| Compound | Symmetry | System | Theory | Remark | Volume per atom [A^3/atom] | experiment |
|---|---|---|---|---|---|---|
| ZrNbCN | P4/mmm | - | GGA-PBE | - | 11.7 | - |
| sodium lead iodide (NaPbI3) | Pm-3m, no. 221 | - | MS2 | - | 48.7 | - |
| In2AsSb | P-4m2, no. 115 | - | WC | - | 31.1 | - |
| AlTaO4 (aluminum tantalate) | Pbcn, no. 60 | uniaxial strain ε = +2% along [010] | PET-OMat-S (machine-learned potential) | - | 10.4 | unstrained AlTaO4 (Pbcn): volume = 10.06 Å³/atom (diffraction) |
| barium strontium hafnium oxide (BaSrHf2O6) | P4/mmm, no. 123 | external pressure of 9 GPa | r²SCAN | - | 13.5 | - |
| TaSbV2O10 | P4, no. 75 | - | SevenNet-l3i5 (machine-learned potential) | doubtful | 13.6 | - |
| Si2GeSn | P3m1, no. 156 | uniaxial strain ε = +1.5% along [0001] | LDA | - | 23.7 | - |
| Ca2TiPtO6 | C2/m | +1% biaxial strain in the (010) plane | GGA-PBEsol | - | 11.3 | - |
| Ge3Si11 | Imm2, no. 44 | uniaxial strain ε = +1.5% along [100] | GFN1-xTB (tight binding) | - | 22.6 | - |
| CoFe intermetallic | R-3m, no. 166 | - | GGA-PBE | - | 11.3 | CoFe (Pm-3m): volume = 11.66 Å³/atom (diffraction) |
| copper gallium indium selenide (Cu2GaInSe4) | I-4, no. 82 | (001) plane strained biaxially by -2.4% | PET-OMat-S (machine-learned potential) | - | 23.5 | - |
| lead silicide (PbSi) | I-4m2, no. 119 | - | PET-MAD-S 1.6 (machine-learned potential) | - | 24.5 | - |
| cadmium mercury telluride (CdHgTe2) | P3m1, no. 156 | external pressure of 4 GPa | GGA-PBE | - | 33.7 | - |
| InSe | I4/mcm | - | MACE-MPA-0 (machine-learned potential) | - | 29.3 | - |
| InGaSc2N4 | R3m | - | PET-OMAD-S (machine-learned potential) | - | 13.8 | - |
| beta-TiPt | - | external pressure of 6 GPa | GGA-PBEsol | - | 15.0 | TiPt (Pm-3m) at ambient pressure: volume = 16.26 Å³/atom (diffraction) |